Crystal, Space group, System, measured, Method, Result
Pd2PtNi3, "R-3m, No. 166", -, -, PBEsol+DMFT, largest lasting moment of a d shell in the paramagnet 0.474 μB; largest instantaneous moment of a d shell 1.062 μB; mass enhancement of the quasiparticles 2.118
Ca3Au2Zn2Sb4, "P-3m1, No. 164", -, -, MACE-MPA-0 (machine-learned potential), volume 26 Å³ per atom
MnCo4Pd4, I4/mmm, -, -, MACE-MPA-0 (machine-learned potential), formation energy 0.0 eV per atom
Ag5Al, "Cmmm, No. 65", on the lattice of Pt5Al, -, MS-B86bl, density of states within about 0.2 eV of the Fermi level 0.275 states/eV per atom
AgInS2, "Amm2, No. 38", -, -, r²SCAN, energy relative to the Pmn21 order 17.90 meV/atom
Ru3Co2Rh3, "Pmm2, No. 25", +4.5% shear strain between [010] and [001], -, PBEsol+DMFT, calculated band gap 0.0 eV
Cu2Sb-type MnAlGe, P4/nmm, -2.25% biaxial strain in the (001) plane, "unstrained MnAlGe (P4/nmm): band gap = 0 eV (metallic, no gap)", HISS, calculated band gap 0.0 eV
Mg3Y3PtAuAl, "P-6, No. 174", -, -, MACE-MPA-0 (machine-learned potential), formation energy -0.7 eV per atom